DFT results

B1 YSb by DFT-PBEsol → mean density of states in a window of roughly ±0.2 eV centred on EF 0.148 states/eV per atom, free-carrier plasma energy averaged over all directions 2.717 eV, (ρλ)_avg over directions 50.04 10⁻¹⁶ Ω m²
L12 TiAl₃ in No. 221 by LAK (remark: doubtful: the cell and its end members may not have kept one structure) → ΔH_mix from the Fm3̄m end members Al and Ti -430.9 meV/atom
B2 HfRu in Pm-3m by DFT-r2SCAN → resistivity ρ at 300 K 5.5 μΩ·cm
γ-CuI in F-43m by DFT-HSE06 → computed E_gap 2.73 eV; vs experiment: band gap 3.1 eV (γ, direct)
SrAg2Si2 in I4/mmm by PET-OMAD-S (machine-learned potential) → G_VRH 44.45 GPa, VRH Young's modulus 112.0 GPa, C11 135.3 GPa, C12 28.32 GPa, C13 60.85 GPa, C33 133.7 GPa
Nb in Im-3m, at 6 GPa by DFT-PBEsol → mean density of states in a window of roughly ±0.2 eV centred on EF 1.447 states/eV per atom, mean carrier speed at the Fermi energy 5.852 10⁵ m/s, free-carrier plasma energy averaged over all directions 9.670 eV, (ρλ)_avg over directions 3.751 10⁻¹⁶ Ω m²; vs experiment: Nb (Im-3m) at ambient pressure: plasma energy 7.21 eV (from infrared Drude fit, optical), product of resistivity and mean free path 3.72 10⁻¹⁶ Ω m² (the material constant of Mayadas et al.)
CuAl₃ in No. 123 by DFT-PBEsol → volume 14.7 Å³/atom
MgCd₂Se₃ in No. 119 by DFT (LDA) → volume 26.9 Å³/atom
TaN in No. 189 by DFT-PBEsol → volume 11.2 Å³/atom; vs experiment: volume 11.34 Å³/atom (diffraction)
CuAu-ordered GaAlN₂ by DFT-PBEsol → G_VRH 111.5 GPa, VRH Young's modulus 280.8 GPa, C11 382.2 GPa, C12 51.31 GPa, C13 152.3 GPa
RuOs₃Al₄ in No. 229 by DFT-PBEsol → density 12.10 g/cc, mean distance to the closest neighbouring atom 2.590 Å, lattice constant a 5.982 Å, average distance between Os and its 8 nearest neighbours 2.590 Å, average distance between Ru and its 8 nearest neighbours 2.590 Å
TlSbO₃ in No. 148 by DFT-PBEsol → density 6.995 g/cc, mean distance to the closest neighbouring atom 2.115 Å, lattice constant a 5.356 Å, average of the 6 shortest interatomic distances from the Tl site 3.080 Å; vs experiment: a = 5.315, c = 21.514 Å (powder, X-ray diffraction)
NaCl-type CaSe by DFT-PBEsol → hole effective mass (harmonic mean over directions) 0.373 m_e, G_VRH 34.70 GPa, VRH Young's modulus 85.19 GPa, C11 118.6 GPa, C12 18.85 GPa, C44 27.12 GPa
BeTe in No. 216, under 0.5 GPa pressure by PET-OMAD-S+D3(BJ) (machine-learned potential) → directionally averaged lattice thermal conductivity κL at 300 K 101.7 W/m-K, average lattice thermal conductivity of the isotopically pure crystal at 300 K 178.8 W/m-K
antiperovskite La₃AlN in No. 221, using the La₃InN cell parameters by DFT-r2SCAN → Voigt-Reuss-Hill Poisson ratio ν_VRH 0.221, longitudinal sound speed in the polycrystalline material 4.650 km/s, S-wave velocity of the polycrystalline material 2.782 km/s, Debye characteristic temperature from elastic data 305.0 K
rock-salt InN by PBEsol+SOC → mean density of states in a window of roughly ±0.4 eV centred on EF 0.031 states/eV per atom
TaTiC in No. 156, using the TaVC cell parameters by DFT-PBE → mean density of states in a window of roughly ±0.2 eV centred on EF 0.847 states/eV per atom, mean carrier speed at the Fermi energy 3.065 10⁵ m/s
Li₂MoO₄ in No. 227 by DFT-PBEsol → G_VRH 38.44 GPa, VRH Young's modulus 97.87 GPa, C11 107.2 GPa, C12 54.14 GPa, C44 49.26 GPa
Ag₃In in No. 25 by DFT-PBEsol → mean density of states in a window of roughly ±0.2 eV centred on EF 0.286 states/eV per atom, G_VRH 24.41 GPa, VRH Young's modulus 67.82 GPa, Voigt-Reuss-Hill Poisson ratio ν_VRH 0.389, longitudinal sound speed in the polycrystalline material 3.631 km/s, S-wave velocity of the polycrystalline material 1.545 km/s; vs experiment: Ag3In (alloy, P63/mmc): Young's modulus 82.3 GPa (303 K, nanoindentation)
BPSe₄ in No. 82 by PET-OMAD-S (machine-learned potential) → volume 22.2 Å³/atom
Zr₂VN₃ in No. 164 by DFT-r2SCAN (remark: doubtful) → lowest optical phonon frequency at Γ (imaginary shown as negative) 145.0 cm⁻¹
CuAu-type InGaP₂, biaxial ε∥ = +3%, (001) plane by DFT-PBEsol → strain perpendicular to the (001) plane -3.110 %
zinc-blende BN, +3% strain applied along the [110] axis by mBJ → computed E_gap 5.36 eV; vs experiment: unstrained BN (cubic, F-43m): band gap 6.1 eV
MoCoAgCu in No. 216 by PET-OMat-S (machine-learned potential) → lowest optical phonon frequency at Γ (imaginary shown as negative) 160.6 cm⁻¹